Computed values

formula, space group, case, experiment, theory, remark, ε_s
Ag2Au2SnPbO4, C2, -, -, DFT-PBEsol, doubtful, 16.0
LaGeNO2, Imma, -, -, DFT-PBEsol, doubtful, 41.7
LuRbTe2, R-3m, -, -, DFT-r2SCAN, -, 11.5
cubic perovskite MgCsCl3, -, at 4 GPa, -, BLYP, -, 7.9
LuKSe2, P-3m1, -2% biaxial strain in the (10-10) plane, -, DFT-r2SCAN, -, 11.0
AgLuSrSe3, Cmcm, -, -, DFT-r2SCAN, -, 17.8
In3Na3SeS5, P31m, -, -, DFT-r2SCAN, -, 13.5
Mg4Cd2Te5Se, P1, -, -, DFT-PBEsol, -, 8.9
Sr2AgLi2NaS4, Cm, -, -, DFT-r2SCAN, -, 10.1
ordered CaS0.25Se0.75, Cmmm, -, -, DFT-PBEsol, -, 12.1
InMgCaNaBr6, R3, -, -, DFT-r2SCAN, -, 11.3
calcio-olivine (Ca2SiO4), -, -, -, DFT-PBEsol, -, 8.2
MgCaLi2Br4Cl2, P1, -, -, DFT-PBEsol, -, 8.8
LaZrBiO6, P312, on the lattice of LaZrSbO6, -, r²SCAN+D3(BJ)-ATM, -, 18.9
SiN2, Pa-3, -2.4% biaxial strain in the (001) plane, -, DFT-PBEsol, -, 10.6
BiLi2CsBr6, R-3, -, -, DFT-r2SCAN, -, 9.4
TaGaO4, F-43m, on the lattice of GaVO4, -, r²SCAN+D3(BJ), -, 4.1
CdSiN2, I-42d, at 15 GPa, -, DFT (LDA), -, 9.8
Mg4TeO7, R3, -, -, DFT-PBEsol, -, 14.4
Pb3O4, Pbam, -0.75% biaxial strain in the (100) plane, unstrained Pb3O4 (P42/mbc): static permittivity = 17.8, DFT-PBEsol, -, 26.3
ordered MgSbS2Br0.5Cl0.5, Cm, -, -, DFT-PBEsol, -, 23.0
fergusonite TaLuO4, C2/c, -0.5% uniaxial strain along [001], "unstrained TaLuO4 (M'-type fergusonite, P2/a, P2/c): static permittivity = 16.2 (ceramic, 300 K, infrared reflectivity fit)", DFT-r2SCAN, -, 19.0
wolframite-type TaScO4, -, "-3% uniaxial strain along [010], other dimensions held", -, DFT-r2SCAN, -, 21.8
ordered Mg0.5Hg0.5O, R-3m, -, -, DFT-PBEsol, -, 8.7